When KTaO<sub>3</sub> (space group Pm-3m) is calculated with DFT-PBEsol, the calculated minimum direct band gap is 2.748 eV. As measured, it has a smallest direct gap of 4.15 eV (295 K, spectroscopic ellipsometry).

When AgLi<sub>2</sub>PSe<sub>4</sub> (space group I-42m) is calculated with WC, the calculated minimum direct band gap is 1.458 eV.